At the DFT (LDA) level, CsRbWO4 [I-4] (on the lattice of CsRbOsO4) (remark: doubtful) shows a directionally averaged hole effective mass (harmonic mean) of 4.359 m0.

At the rSCAN level, PbS$_{2}$Sn [Amm2] (under biaxial strain of -0.5% in the (001) plane) shows a directionally averaged hole effective mass (harmonic mean) of 0.213 m0.

According to DFT (LDA), Ca$_{3}$GeO$_{5}$ [P-43m] (under biaxial strain of -1.5% in the (001) plane) (remark: doubtful) has a directionally averaged hole effective mass (harmonic mean) of 1.831 m0.

At the DFT-PBEsol level, monoclinic AgCNS (remark: doubtful: it relaxed to a cell whose proportions differ from the given one's by over 8%) shows a directionally averaged hole effective mass (harmonic mean) of 1.055 m0.

At the MS-PBEl level, BaCaMnO$_{4}$ [I4mm] (remark: doubtful) shows a directionally averaged hole effective mass (harmonic mean) of 1.439 m0.

According to DFT-r2SCAN, Cd$_{3}$Mg$_{2}$O$_{6}$Zn [P2/m] (under uniaxial strain of -1% in the [010] direction) (remark: doubtful) has a directionally averaged hole effective mass (harmonic mean) of 0.798 m0.

At the GLLB-SC level, a 2D form of S$_{4}$Se$_{2}$Sn$_{3}$ shows a directionally averaged hole effective mass (harmonic mean) of 0.448 m0.

According to rev-vdW-DF2, Pt$_{2}$Se$_{8}$SnZr [C2/m] (remark: doubtful: the gap is so narrow that the bands may be inverted) has a directionally averaged hole effective mass (harmonic mean) of 0.324 m0.

According to WC, Nb2MoO8 [Cmm2] has a directionally averaged hole effective mass (harmonic mean) of 2.253 m0.

According to MS2, BaKSb [P-62m] has a directionally averaged hole effective mass (harmonic mean) of 0.301 m0.

According to DFT-r2SCAN, layered lithium chromium oxide (under uniaxial strain of +1.6% in the [0001] direction) (remark: not the ground state) has a directionally averaged hole effective mass (harmonic mean) of 3.586 m0, a largest single-site spin moment (m$_{max}$) of 2.871 Bohr magnetons, an elastic strain energy of 1.197 meV/atom and a σ (uniaxial, tension positive) of 3.148 GPa. Measurements on unstrained LiCrO2 (R-3m) find an ordered moment of 2.68 μB (for Cr, neutron diffraction).

At the r2SCAN+D3(BJ) level, C$_{22}$H$_{18}$O$_{2}$ [P-1] (under an applied pressure of 4 GPa) (remark: doubtful: the cell isn't fully relaxed) shows a directionally averaged hole effective mass (harmonic mean) of 2.877 m0.

According to rVV10, C$_{2}$H$_{8}$CdI$_{2}$N$_{4}$Se$_{2}$ [P2$_{1}$/c] (cell parameters taken from C$_{2}$H$_{8}$CdI$_{2}$N$_{4}$S$_{2}$) has a directionally averaged hole effective mass (harmonic mean) of 2.939 m0.

According to MS-B86bl, BaHITe [P6$_{3}$mc] has a directionally averaged hole effective mass (harmonic mean) of 1.402 m0.

According to TM, AuCl3 [P21/c] (at 8 GPa) has a directionally averaged hole effective mass (harmonic mean) of 1.015 m0.

According to DFT-r2SCAN, tetragonal scheelite bismuth vanadate has a directionally averaged hole effective mass (harmonic mean) of 1.173 m0.

According to SCAN+rVV10, Ba$_{9}$C$_{9}$SeTe$_{2}$ [P-62m] has a directionally averaged hole effective mass (harmonic mean) of 1.657 m0.

According to DFT-PBEsol, Sc3Ga2Al3P8 [Cmm2] (+1.6% biaxial strain in the (001) plane, other dimensions held) has a directionally averaged hole effective mass (harmonic mean) of 1.517 m0, an elastic strain energy of 5.269 meV/atom and an avg. in-plane stress (+ = tension) of 2.401 GPa.

At the mBJ level, CdGeRb$_{4}$SnZn [Cm] shows a directionally averaged hole effective mass (harmonic mean) of 1.539 m0.

According to HSE06+D3, alpha-krypton difluoride (under an applied pressure of 4 GPa) (remark: doubtful) has a directionally averaged hole effective mass (harmonic mean) of 2.162 m0.

At the WC level, BaZnO2 [P3121] (+2% uniaxial strain along [0001]) shows a directionally averaged hole effective mass (harmonic mean) of 2.192 m0.

According to mBEEF, In2S3 [Cc] (-4.5% uniaxial strain along [010]) has a directionally averaged hole effective mass (harmonic mean) of 1.447 m0.

According to DFT-PBEsol, CaI$_{6}$K$_{2}$Pb [Fm-3m] (remark: doubtful) has a directionally averaged hole effective mass (harmonic mean) of 1.005 m0.

According to r2SCAN+rVV10, C$_{4}$HN$_{5}$ [P2$_{1}$/c] ((010)-plane biaxial strain: +2.4%, cell clamped out of plane) (remark: doubtful) has a directionally averaged hole effective mass (harmonic mean) of 6.595 m0.